crystal  symmetry  case  theory  remark  highest Γ-point phonon frequency [cm⁻¹]  experimental value
Sn5C  P3m1, no. 156  -  LDA  without LO-TO splitting  536  -
Ta2CoAl3  R-3m  -0.5% uniaxial strain along [11-20]  PBEsol  without LO-TO splitting  557  -
AgOsY2C  P4/mmm, no. 123  -  r2SCAN  without LO-TO splitting  791  -
VCu2S4  P-42m, no. 111  ε_biax = +1.6% in the (001) plane  rVV10  without LO-TO splitting  438  -
HgZnPd10  C2/m, no. 12  -  PBEsol  without LO-TO splitting  224  -
RaSr2Se3  P-3m1  -  PBEsol  without LO-TO splitting  176  -
Ga5InSb6  R3, no. 146  ε_biax = -2% in the (0001) plane  r2SCAN  without LO-TO splitting  232  -
BiSbAlS4Br  Cm, no. 8  -  rVV10  without LO-TO splitting  336  -
Pt2S3Te  P3m1  +1.5% biaxial strain in the (0001) plane  HSE06+D3(BJ)  without LO-TO splitting  342  -
Na2YKI5Br  P1  -  HSE06  without LO-TO splitting  178  -
Al3P2As  P3m1, no. 156  uniaxial strain ε = +0.75% along [1-100]  PBEsol  without LO-TO splitting  433  -
AlCs2H5  P4/mmm, no. 123  -  HSE06  without LO-TO splitting  1511  -
HgZn3S4  Cm  at 1.5 GPa  PBEsol  without LO-TO splitting  341  -
tetragonal scheelite bismuth vanadium tetraoxide  -  -  PBEsol  without LO-TO splitting  809  BiVO4 (C2/c): highest zone-centre phonon = 831 cm⁻¹ (295 K, Raman scattering)
CuSrGe  P6_3/mmc, no. 194  -  r2SCAN  without LO-TO splitting  224  -
MgSnN2 (magnesium tin nitride)  Cm, no. 8  -  vdW-DF2  without LO-TO splitting  592  -
Ca3SrTe2S2  Cmmm, no. 65  ε_biax = -0.75% in the (001) plane  PBEsol  without LO-TO splitting  267  -
GaAlP2  R-3m  +1% biaxial strain in the (0001) plane  SOGGA  without LO-TO splitting  463  -
CrCdInF6  P312  -  SevenNet-l3i5 (machine-learned potential)  without LO-TO splitting  472  -
AuCa2Sb  Fm-3m, no. 225  -  PET-OMAD-S (machine-learned potential)  without LO-TO splitting  182  -
AlGaNP  Pmc2_1, no. 26  -  PBEsol  without LO-TO splitting  696  -
Mg2FeH6 (dimagnesium iron hexahydride)  Fm-3m, no. 225  -  PET-OMAD-S (machine-learned potential)  without LO-TO splitting  1954  highest zone-centre phonon = 1873 cm⁻¹ (Raman and inelastic neutron scattering)
MgPbSeTe  R3m, no. 160  -  r2SCAN  without LO-TO splitting  201  -
Li2NaBN2  I4/mmm, no. 139  -  PET-OMAD-S+D3(BJ) (machine-learned potential)  without LO-TO splitting  1723  -